Computed values

Compound; Space group; Case; Method; Remark; Result; measured
TiMoS3; P21/m; -2.25% biaxial strain in the (001) plane; WC; -; electronic DOS in a window of about ±0.2 eV centered on the Fermi energy 0.349 states/eV per atom; -
Mo1 S2 Se2 W1; Pm; +2% (001) biaxial strain; PBE+D3(BJ); -; volume 19 A^3/atom; -
HfZr2TiS8; R3m; -; DFT-PBEsol; -; "density ρ 5.175 g cm⁻³; mean distance to the closest neighbouring atom 2.504 Å; cell length a 4.642 Å; unit-cell parameter c 34.32 Å; average S-site bond length (first coordination sphere) 2.839 Å"; -
elemental iron (Fe); Im-3m; -; DFT-PBE; -; Debye characteristic temperature from elastic data 433.3 K; Debye temperature = 470 K (compiled low-temperature limit)
intermetallic IrCu2NiAl4; Pmm2; -; SevenNet-l3i5 (machine-learned potential); -; lowest q = 0 optical phonon frequency ν_opt (minus sign if imaginary) -46.31 cm-1; -
indium gallium nitride (InGa3N4); P3m1; -1% uniaxial strain parallel to [0001]; DFT-PBEsol; -; calculated band gap 0.8 eV; InGa3N4 (alloy, P63mc): band gap = 2.55 eV (film, 105 nm, 295 K, optical transmission)
Al2 As1 Ga1 Sb2; Imm2; under an applied pressure of 3 GPa; PET-OMat-S (machine-learned potential); without LO-TO splitting; ω_max(Γ) 361 cm-1; -
As1 In2 P1; P-4m2; +1% (100) biaxial strain; DFT (LDA); -; "unit-cell parameter c 5.989 Å; density ρ 5.266 g cm⁻³; mean distance to the closest neighbouring atom 2.565 Å; shortest bond length from In to its first coordination sphere 2.548 Å; maximum distance from In to its first-shell neighbors 2.613 Å; perpendicular strain ε⊥ along the (100) normal -0.690 %"; -